Calculated properties

Within PBE, Na₄MoO₅ (sodium molybdenum oxide) in P1̄ is found to have a volumetric mass density of 3.54 g/cm^3, an E_compound − E_competing phases of 7 meV atom⁻¹ and a cohesive energy of 4.50 eV per atom.

dolomite-type TmCr(BO₃)₂ was studied in PBE (remark: 4f moments left out), where its net spin moment equals 0.00 μB per atom.

Li₃CrH₂O₂ in Cmmm was studied in r2SCAN, where its average volume per atom equals 8.0 Å³/atom.

YFe4Si2 in Pnnm was studied in PBE, where its average volume per atom equals 13.7 Å³/atom.

NdPdSb2 in P4/nmm was studied in r2SCAN+rVV10, where its negative of the reaction energy for N₂ uptake equals 1.15 eV per molecule.

Within r2SCAN+rVV10, ZnPt₃O₆ (zinc platinum oxide) in Cmmm is found to have a formation energy from the elements of -0.89 eV per atom.

Within r2SCAN, NdSBr in P2₁/c is found to have a formation energy from the elements of -2.33 eV per atom.

Within r2SCAN, CaScAu₂Si₂ (calcium scandium gold silicide) in P6̄m2 is found to have a net spin moment of 0.00 μB per atom.

O3-type potassium chromite was studied in HSE06, where its decrease in HSE06 E_g on switching to the FM configuration equals 0.66 eV and its HSE06 electronic gap with all magnetic moments aligned parallel equals 4.13 eV.

lithium magnesium orthosilicate (Li₂MgSiO₄) in I4̄2m was studied in PBEsol, where its average volume per atom equals 10.1 Å³/atom. In the lab, Li2MgSiO4 (P21/c) shows a volume of 10.51 Å³/atom (diffraction).

Na₂PtC₂ (sodium platinum carbide) in P3̄m1 was studied in r2SCAN+rVV10, where its net spin moment equals 0.00 μB per atom.

Within PBEsol, CuNiO₂ (copper nickel oxide) in P3₁21 (compare: mixture) is found to have a GGA-PBEsol atomic volume of 9.17 Å³/atom, a formation energy calculated with the PBEsol functional of -0.599 eV per atom and a largest magnetic moment on any atom in GGA-PBEsol of 1.02 μB.